At the MACE-MPA-0 (machine-learned potential) level, Ti$_{2}$Sc$_{2}$S$_{7}$ (C2/m, #12) shows an atomic volume of 24.0 A^3/atom. According to DFT-PBEsol, Hf$_{2}$PbBaO$_{6}$ (P4/mmm, #123) has an atomic volume of 14.3 A^3/atom. At the LAK level, InAl2P3 (P3m1) shows an atomic volume of 22.6 A^3/atom. According to GFN1-xTB (tight binding), cubic aluminium phosphide ((110) plane strained biaxially by +1%) has an atomic volume of 21.8 A^3/atom. At the SevenNet-l3i5 (machine-learned potential) level, Ti$_{2}$LaKO$_{6}$ (P4/mmm, #123) shows an atomic volume of 12.2 A^3/atom. At the DFT-PBEsol level, Au2AgGe (Amm2) shows an atomic volume of 17.1 A^3/atom. According to DFT-PBEsol, CuPt-ordered In2PAs (R3m) (+2% biaxial strain in the (0001) plane) has an atomic volume of 27.4 A^3/atom. According to DFT (r2SCAN), Ag₂AuInPd (R3m, #160) (-2.4% biaxial strain in the (0001) plane) has an atomic volume of 17.5 A^3/atom. At the DFT-PBEsol level, SnAl$_{4}$O$_{8}$ (C2/m, #12) ((001) plane strained biaxially by +0.75%) shows an atomic volume of 10.7 A^3/atom. At the DFT-PBEsol level, HgFeAl4Se8 (F-43m) shows an atomic volume of 21.7 A^3/atom. According to DFT-PBE, cadmium germanium diarsenide (Amm2, #38) has an atomic volume of 26.9 A^3/atom. According to PET-OMat-S (machine-learned potential), Al$_{2}$Ag$_{2}$CoTi (Amm2, #38) (remark: doubtful: it relaxed to a cell whose proportions differ from the given one's by over 8%) has an atomic volume of 15.3 A^3/atom. Experiment gives unstrained SiC (6-layer polytype, P63mc) a volume of 10.36 Å³/atom (diffraction). According to PET-OMat-S (machine-learned potential), 6H-carborundum (ε_[0001] = +3%, uniaxial) has an atomic volume of 10.8 A^3/atom. When unstrained TiCs2Ge3O9 (P63/m) is measured, the volume is 15.46 Å³/atom (diffraction). According to DFT-PBE, TiCs$_{2}$Ge$_{3}$O$_{9}$ (P6$_{3}$/m, #176) ((0001) plane strained biaxially by -0.75%) has an atomic volume of 16.1 A^3/atom. According to rSCAN, CsCl-type InPd (at p = 10 GPa) has an atomic volume of 16.4 A^3/atom. According to DFT-PBEsol, stannite copper cadmium germanium selenide (I-42m, #121) ((001) plane strained biaxially by -2.4%) has an atomic volume of 22.3 A^3/atom. At the PET-OMAD-S (machine-learned potential) level, MgZnO2 (P4/mmm) shows an atomic volume of 9.5 A^3/atom. At the DFT-PBE level, Ag9InSnBi (P3m1) shows an atomic volume of 19.9 A^3/atom. At the SevenNet-l3i5 (machine-learned potential) level, Li$_{3}$InSe$_{2}$ (Cmme, #67) shows an atomic volume of 30.5 A^3/atom. According to DFT-PBE, Co$_{7}$V$_{6}$Ge$_{16}$ (Fm-3m, #225) has an atomic volume of 14.3 A^3/atom. At the DFT-PBEsol level, manganese mononitride (Fm-3m, #225) (remark: not the ground state) shows an atomic volume of 8.3 A^3/atom. In experiments on unstrained ZnSe (F-43m), the volume is 22.76 Å³/atom (diffraction). At the DFT-PBE level, zinc-blende ZnSe (F-43m, #216) ((001) plane strained biaxially by -1.5%) shows an atomic volume of 23.3 A^3/atom. In experiments on ZnCu (Pm-3m), the volume is 12.77 Å³/atom (diffraction). According to DFT (r2SCAN), beta-brass (ZnCu) has an atomic volume of 12.5 A^3/atom. At the PBE+D3(BJ) level, BiSbTe$_{3}$ (R3m, #160) shows an atomic volume of 32.4 A^3/atom. Experimentally, SrTiO3 (Pm-3m) has a volume of 11.85 Å³/atom (diffraction). According to vdW-DF-cx, cubic strontium titanium oxide has an atomic volume of 11.9 A^3/atom. According to rev-vdW-DF2, orthorhombic AgBiCl₂Se (Cmcm, #63) has an atomic volume of 25.4 A^3/atom. According to MACE-MPA-0 (machine-learned potential), ordered PdNi$_{3}$Ge$_{0.5}$Si$_{3.5}$ (Pm, #6) (ε_[010] = -1.5%, uniaxial) has an atomic volume of 12.9 A^3/atom. According to PET-OMat-S (machine-learned potential), Mg$_{2}$CdO$_{3}$ (P3m1, #156) has an atomic volume of 13.7 A^3/atom. In the lab, CO2 (Pa-3) shows a volume of 14.82 Å³/atom (150 K, diffraction). According to PET-MAD-S 1.6+D3(BJ) (machine-learned potential), carbon dioxide (P6$_{2}$22, #180) has an atomic volume of 8.0 A^3/atom. At the MACE-MPA-0 (machine-learned potential) level, Co$_{5}$Fe$_{3}$ (Pmm2, #25) (ε_[001] = -0.75%, uniaxial) shows an atomic volume of 11.5 A^3/atom. At the DFT-PBEsol level, NiPd$_{2}$IrSi$_{4}$ (Pm, #6) shows an atomic volume of 13.8 A^3/atom. At the DFT-PBEsol level, Al$_{4}$VNbSc$_{2}$Sb$_{4}$ (C222, #21) ((010) plane strained biaxially by +0.8%) shows an atomic volume of 19.2 A^3/atom.